Computed values

Formula & Space group & Case & Theory & Remark & Result & measured \\
\hline
Ti3N2H & C2/m & - & DFT-r2SCAN & - & magnetization M 0.00 μB per atom & - \\
alpha-PtO2 & P-3m1 & - & r2SCAN+rVV10 & - & density ρ 11.10 g/cm³; energy above the convex hull of competing phases 69 meV/atom; cohesive energy 4.54 eV atom⁻¹ & density = 10.2 g/cm³ \\
Ca2Tl5Sb & P4/mmm & - & DFT-r2SCAN & - & volume per atom 28.4 Å3/atom & - \\
rhombohedral Sr$_{2}$NH & R$\bar{3}$m & - & DFT-r2SCAN & - & formation energy from the elements -0.77 eV atom⁻¹ & - \\
Ca2N & Fd-3m & - & DFT-r2SCAN & - & volume per atom 23.0 Å3/atom & Ca2N (R-3m): volume = 24.02 Å³/atom (298 K, diffraction) \\
rhombohedral CaAl$_{2}$As$_{2}$ & R$\bar{3}$m & - & r2SCAN+rVV10 & - & volume per atom 23.1 Å3/atom & - \\
Pt3C2O2 & P-31m & - & r2SCAN+rVV10 & - & min. plasma freq. over all directions 0.11 eV; highest Drude plasma frequency along any direction 6.23 eV; rms Fermi velocity 7.94 10⁵ m/s; resistivity–MFP product 15.3 10⁻¹⁶ Ω m²; ρλ figure of merit along the optimum axis 10.2 10⁻¹⁶ Ω m²; transport spin polarisation P$_{t}$ (negative for minority spin) 0.0 % & - \\
trigonal BaAg$_{2}$MgV$_{2}$O$_{8}$ & P$\bar{3}$ & - & DFT-HSE06 & - & theoretical electronic band gap 4.42 eV & - \\
tetragonal CaCdO$_{2}$ & P4/mmm & - & DFT-r2SCAN & - & formation energy from the elements -2.25 eV atom⁻¹ & - \\
rhombohedral BiTa$_{2}$TeSe$_{3}$ & R3m & - & r2SCAN+rVV10 & - & density ρ 9.19 g/cm³; energy above the convex hull of competing phases 37 meV/atom; cohesive energy 4.93 eV atom⁻¹; Fermi-level density of states 0.47 per eV per atom & - \\
Rb₂LiSbCl₆ & No. 164 & - & r2SCAN+rVV10 & - & density ρ 3.09 g/cm³; cohesive energy 3.19 eV atom⁻¹ & - \\
monoclinic ThSe$_{2}$ & P2$_{1}$/m & - & DFT-r2SCAN & without LO-TO splitting & maximum zone-center phonon frequency (no LO-TO splitting) 187 cm⁻¹ & - \\
tetragonal BaNiN & P4$_{2}$/mmc & - & DFT-r2SCAN & - & density ρ 6.27 g/cm³; Fermi-level density of states 0.43 per eV per atom & - \\
hexagonal Sc$_{2}$TlC & P6$_{3}$/mmc & - & phonons alone in r2SCAN, at 300 K & - & electron mean free path λ at 300 K (r2SCAN) 23.9 nm & - \\
tetragonal ScAu$_{2}$ & I4/mmm & wavelength: 633, thickness: 10 & PBE, from the optical spectrum & - & ω$_{p}$,intra 4.47 eV & - \\
Li3Ir2Pd & P-6m2 & - & DFT-r2SCAN & - & magnetization M 0.00 μB per atom & - \\
triclinic In$_{7}$Ta$_{4}$F$_{24}$ & P$\bar{1}$ & - & DFT-r2SCAN & - & magnetization M 0.00 μB per atom & - \\
NaLi3(SO4)2 & P-3 & - & DFT-r2SCAN & - & theoretical electronic band gap 6.88 eV & - \\
tetragonal ScZr$_{2}$N$_{3}$ & I4/mmm & - & phonons alone in PBEsol, at 300 K & - & electronic mean free path ℓ at T = 300 K 8.6 nm & - \\
orthorhombic K$_{2}$SrMgI$_{4}$Br$_{2}$ & Cmc2$_{1}$ & - & DFT-r2SCAN & - & volume per atom 41.6 Å3/atom & - \\
cubic Ba$_{2}$BiSbO$_{6}$ & Fm$\bar{3}$m & - & DFT-HSE06 & - & volume per atom 15.7 Å3/atom & volume = 15.79 Å³/atom (diffraction) \\
hexagonal Mg$_{3}$Zn$_{5}$B & P$\bar{6}$2m & - & DFT-PBEsol & - & formation energy from the elements 0.07 eV atom⁻¹ & - \\
Li2ThSb2 & P-3m1 & temperature: 600, carriers: holes, doping: 19 & derived from strained cells' stresses (r2SCAN+rVV10) & - & P-wave velocity V$_{P}$ 3.7 km/s & - \\
trigonal GeWN$_{2}$S & P3m1 & - & DFT-r2SCAN & - & density ρ 7.58 g/cm³; energy above the convex hull of competing phases -4 meV/atom; cohesive energy 5.36 eV atom⁻¹ & - \\
CaI2 & P-3m1 & - & r2SCAN+rVV10 & - & conduction-band effective mass 0.76 m0 & - \\
hexagonal Ba$_{2}$InAlO$_{5}$ & P6$_{3}$/mmc & - & r2SCAN with independent particles and HSE06's gap & - & ion-clamped dielectric constant within the independent-particle approximation (IPA) 3.40; Abbe's number 34.6; spread of the absorption onset energy E$_{onset}$ between polarisations 0.92 eV; absorption coefficient at 589 nm 0.00 per μm & - \\
orthorhombic RbNd$_{2}$CuS$_{4}$ & Cmcm & - & DFT-HSE06 & 4f levels left out & theoretical minimum vertical gap between the valence and conduction bands 1.87 eV & - \\
Cu3TaTe4 & P-43m & - & DFT-HSE06 & - & theoretical minimum vertical gap between the valence and conduction bands 2.32 eV; density ρ 6.70 g/cm³; energy above the convex hull of competing phases -116 meV/atom & - \\
cubic ScSn$_{3}$ & Pm$\bar{3}$m & - & DFT-r2SCAN & - & volume per atom 24.3 Å3/atom & - \\
monoclinic KNaTiO$_{3}$ & C2/c & - & r2SCAN+rVV10 & - & magnetization M 0.00 μB per atom & - \\
tetragonal Pd$_{2}$ZnAl & P4/mmm & - & DFT-r2SCAN & - & r2SCAN plasma frequency 7.81 eV; r2SCAN resistivity of a square wire of width 8 nm at 300 K 19.2 μΩ cm; phonon-limited resistivity at 77 K from the Ziman formula (r2SCAN) 1.82 μΩ cm; r2SCAN relative temperature coefficient of the electron-phonon resistivity, d(ln ρ)/dT, at 300 K 0.35 % per K; Drude relaxation time at 300 K (r2SCAN) 8.7 fs; ratio of the largest to the smallest principal resistivity 1.05 & - \\
trigonal Ca$_{4}$Ge$_{3}$Si$_{2}$O$_{14}$ & P321 & - & DFT-r2SCAN & - & magnetization M 0.00 μB per atom & - \\